DFT results

Ca4O3F2 [C2/m] was studied in DFT (PBEsol) (remark: without LO-TO splitting), where its maximum zone-center phonon frequency (no LO-TO splitting) equals 466 cm⁻¹.
Within DFT (PBEsol), potassium bismuth niobium oxide (KBi2NbO6) [C2/m, No. 12] (remark: without LO-TO splitting) is found to have a maximum zone-center phonon frequency (no LO-TO splitting) of 805 cm⁻¹.
Within DFT (PBEsol), wurtzite zinc oxide (under biaxial strain of +0.8% in the (11-20) plane) (remark: without LO-TO splitting) is found to have a maximum zone-center phonon frequency (no LO-TO splitting) of 532 cm⁻¹. Experimentally, ZnO (P63mc) has a highest zone-centre phonon of 552 cm⁻¹ (the silent B1 mode, at 10 K, by inelastic neutron scattering, on a single crystal).
Pb2AlTaO6 [Fm-3m] (at 3 GPa) was studied in hybrid DFT (HSE06) (remark: without LO-TO splitting), where its maximum zone-center phonon frequency (no LO-TO splitting) equals 866 cm⁻¹.
Within hybrid DFT (HSE06), mercury bromide (HgBr3) [C2, No. 5] (remark: doubtful: it relaxed to a cell whose proportions differ from the given one's by over 8%; without LO-TO splitting) is found to have a maximum zone-center phonon frequency (no LO-TO splitting) of 182 cm⁻¹.
the Pd-Sn compound Pd2Sn3 [P-3m1, No. 164] (keeping the Pd2Ga3 lattice) was studied in DFT (r2SCAN) (remark: without LO-TO splitting), where its maximum zone-center phonon frequency (no LO-TO splitting) equals 272 cm⁻¹.
Al2BP2As [P3m1] was studied in DFT (PBEsol) (remark: without LO-TO splitting), where its maximum zone-center phonon frequency (no LO-TO splitting) equals 696 cm⁻¹.
Within DFT (r2SCAN), beryllium peroxide [Pa-3, No. 205] ((001) in-plane biaxial strain of +2%, no out-of-plane cell relaxation) (remark: without LO-TO splitting) is found to have a maximum zone-center phonon frequency (no LO-TO splitting) of 939 cm⁻¹.